Computed values

Formula & Symmetry & System & Method & Remark & Result & observed \\
\hline
Ag2B2TeS2Se & C2, no. 5 & biaxially strained by +1.2% in the (001) plane & DFT-r2SCAN & without LO-TO splitting & top optical phonon 650 cm⁻¹ & - \\
Nb2CaO5 & Pmmn, no. 59 & - & DFT-r2SCAN & - & lowest optical phonon at the zone centre (negative if imaginary) -115.5 cm⁻¹ & - \\
ZrBa2Li2Se5 & C2/m, no. 12 & - & PET-OMat-S (machine-learned potential) & - & volume 27.0 Å³ per atom & - \\
PtHf2Te6 & P-3m1, no. 164 & - & SCAN & doubtful: it includes the strain energy of another functional's geometry & energy of formation -0.77 eV per atom & - \\
Zr4InN2S & P-6m2 & - & DFT-PBEsol & - & bulk modulus 162 GPa & - \\
AgCuNb4 & P4mm, no. 99 & - & DFT-HSE06 & - & density of states within about 0.4 eV of the Fermi level 0.580 states/eV per atom; highest zone-centre vibration of the computed cell 250.8 cm⁻¹ & - \\
Rb2H2S & I4/mmm & - & DFT-r2SCAN & doubtful & hole mass (harmonic mean over directions) 2.527 m_e & - \\
Zn2MnBa2As2O2 & I4/mmm, no. 139 & - & DFT-r2SCAN & - & density of states within about 0.2 eV of the Fermi level 0.052 states/eV per atom; spin polarisation near the Fermi level 44.07 %; largest spin moment on one atom 4.176 μB & - \\
CuTiHf & P4/nmm, no. 129 & - & DFT-HSE06 & - & density of states within about 0.2 eV of the Fermi level 0.371 states/eV per atom; shear modulus (Hill average) 59.86 GPa; Young's modulus (Hill average) 154.7 GPa; elastic constant C11 207.9 GPa; elastic constant C12 75.70 GPa; elastic constant C13 94.73 GPa & - \\
C54 TiSi2 & Fddd & - & DFT-r2SCAN & - & lattice constant a 4.776 Å; lattice constant b 8.225 Å; lattice constant c 8.528 Å; density 4.125 g/cm³; mean distance to the nearest neighbour 2.529 Å; shortest distance from Si to its first shell of neighbours 2.519 Å & a = 4.8, b = 8.27, c = 8.55 Å (quoted from Rosenkranz and Frommeyer, on the paper's own axes), density 3.9 g/cm³ (orthorhombic) \\
CuZnCsSe2 & Cmme, no. 67 & - & DFT-HSE06 & - & calculated smallest direct gap 3.215 eV & - \\
MgGa2SeSTe2 & P1 & - & DFT-PBEsol & - & bulk modulus 34 GPa & - \\